DFT results

Calculations on stannite-type ZnCu2SiTe4 (uniaxial strain ε = -1.5% along [110]) with optB88-vdW yield a theoretical band gap of 0.28 eV. Measurements on unstrained ZnCu2SiTe4 (stannite, I-42m) find a band gap of 1.47 eV (300 K, direct).
With PET-MAD-S 1.6 (machine-learned potential), we obtain for HfZrB2 (space group P4/mmm) a shear modulus (Hill average) of 94.61 GPa, a Young's modulus (Hill average) of 236.6 GPa, an elastic constant C11 of 277.1 GPa, an elastic constant C12 of 120.0 GPa, an elastic constant C13 of 77.11 GPa and an elastic constant C33 of 318.3 GPa.
Calculations on Ga5CoU (space group No. 123) (+1% biaxial strain parallel to (001)) with hybrid DFT (HSE06) yield a volume of 16.8 Å³/atom. Measurements on unstrained Ga5CoU (P4/mmm) find a volume of 17.21 Å³/atom (diffraction).
With DFT (r2SCAN), we obtain for Mn8CdCaAs4 (space group No. 10) (remark: doubtful: the cells may be in different spin or electronic states, so their differences needn't come from the stated change) a mean distance from the Cd site to its 6 nearest neighbours of 3.046 Å.
With PET-OMat-S (machine-learned potential), we obtain for AlPd3PtIr3 (space group No. 15) (remark: without LO-TO splitting) a highest zone-center phonon of 267 cm-1.
Calculations on MnNaCsH6 (space group No. 216) with TASK yield a largest spin moment on one atom of 3.388 μB.
With PBEsol+D3, we obtain for SiBr4 (space group No. 15) (under 8 GPa pressure) a volume of 22.7 Å³/atom. As measured, SiBr4 (P21/c) at ambient pressure has a volume of 33.91 Å³/atom (147 K, diffraction).
Calculations on BiFeCa2O6 (space group No. 12) with MS-B86bl (remark: not the ground state) yield a density of states within about 0.2 eV of the Fermi level of 0.204 states/eV per atom, a spin polarisation near the Fermi level of 34.77 % and a largest spin moment on one atom of 2.726 μB.
Calculations on AlYCO (space group No. 166) with DFT (r2SCAN) yield a theoretical smallest direct gap of 1.430 eV.
Calculations on Zn8Mn3Hf (space group No. 156) with DFT (PBEsol) yield a density of states within about 0.4 eV of the Fermi level of 0.629 states/eV per atom, a spin polarisation near the Fermi level of -61.27 % and a largest spin moment on one atom of 3.592 μB.
Calculations on In2B3N4As (space group No. 44) (+3% biaxial strain parallel to (001)) with r2SCAN+D3(BJ) yield a lattice constant a of 2.778 Å, a lattice constant b of 3.018 Å, a lattice constant c of 28.50 Å, a density of 5.462 g/cm³, a mean distance to the nearest neighbour of 1.773 Å and a shortest distance from In to its first shell of neighbours of 2.081 Å.
With DFT (PBEsol), we obtain for Mo3V5 (space group No. 123) (uniaxial strain ε = -1.2% along [001]) a theoretical band gap of 0.00 eV.
With CHGNet 0.3.0 (machine-learned potential), we obtain for NiLaO6Br (space group No. 149) (remark: not the ground state; without LO-TO splitting) a highest zone-center phonon of 654 cm-1.
Calculations on In5N2P2Sb (space group R3m) with DFT (r2SCAN) yield a volume of 23.0 Å³/atom.
With optPBE-vdW, we obtain for W2V2TaSi10 (space group No. 139) a density of states within about 0.4 eV of the Fermi level of 0.289 states/eV per atom.
With PET-OMat-S (machine-learned potential), we obtain for Ni3Mn (space group No. 194) an elastic constant C44 of 67.76 GPa, a Poisson's ratio (Hill average) of 0.288, a longitudinal speed of sound in a polycrystal of 5.702 km/s, a transverse speed of sound in a polycrystal of 3.114 km/s and an elastic Debye temperature of 460.9 K.
With DFT (PBEsol), we obtain for In4Ga2Sb3As3 (space group P-4m2) a lowest optical phonon at the zone centre (negative if imaginary) of 29.05 cm⁻¹.
Calculations on MgPd2Y3 (space group No. 123) with SG4 yield a volume of 22.7 Å³/atom.
Calculations on ScHfAu4 (space group C2/m) with PET-OMat-S (machine-learned potential) yield a volume of 18.7 Å³/atom.
With vdW-DF2, we obtain for FeNbF6 (space group Fm-3m) (spins ferromagnetic) a magnetic moment of 0.38 μB/atom.
With r2SCAN+rVV10, we obtain for LaH2Br (space group R-3m) a volume of 18.6 Å³/atom.
Calculations on CuMnSc2C (space group No. 123) with PBEsol+SOC (remark: not the ground state) yield a theoretical band gap of 0.00 eV.
With vdW-DF2, we obtain for AsSeCl (space group P21/m) a volume of 27.5 Å³/atom.
Calculations on Cu2SiSe3 (space group No. 8) (ordered, space group Cm, 50% unlike pairs) with PET-OMAD-S (machine-learned potential) yield a shear modulus (Hill average) of 18.59 GPa, a Young's modulus (Hill average) of 51.12 GPa, a highest zone-centre vibration of the computed cell of 417.1 cm⁻¹, an energy relative to the Imm2 order of 87.11 meV/atom, a Poisson's ratio (Hill average) of 0.375 and a longitudinal speed of sound in a polycrystal of 4.192 km/s.
Calculations on Al7Co5 (space group No. 38) (under +1.5% shear between [100] and [010]) with hybrid DFT (HSE06) (remark: doubtful: the cells may be in different spin or electronic states, so their differences needn't come from the stated change) yield a magnetic moment of 0.49 μB/atom.
With LAK, we obtain for InRh2Mn (space group No. 123) (+1% biaxial strain parallel to (001)) a magnetic moment of 1.17 μB/atom.
With hybrid DFT (HSE06), we obtain for CsRb3Na2Li2Te4 (space group Fmm2) a volume of 36.1 Å³/atom.
Calculations on HfTiZr2Se2Te6 (space group P1) with r2SCAN+D3(BJ) yield a density of states within about 0.4 eV of the Fermi level of 0.271 states/eV per atom.
Calculations on In3PtMn2 (space group No. 123) with DFT (r2SCAN) yield a magnetic moment of 1.20 μB/atom.
Calculations on Au5Fe3 (space group No. 65) with DFT (PBEsol) yield a volume of 15.2 Å³/atom.
With rVV10, we obtain for IrSi4O10 (space group P4/ncc) a magnetic moment of 0.20 μB/atom.
Calculations on Al2NiRu4Ta (space group No. 166) with OFR2 (remark: doubtful: it includes the strain energy of another functional's geometry) yield a formation energy of -0.47 eV/atom.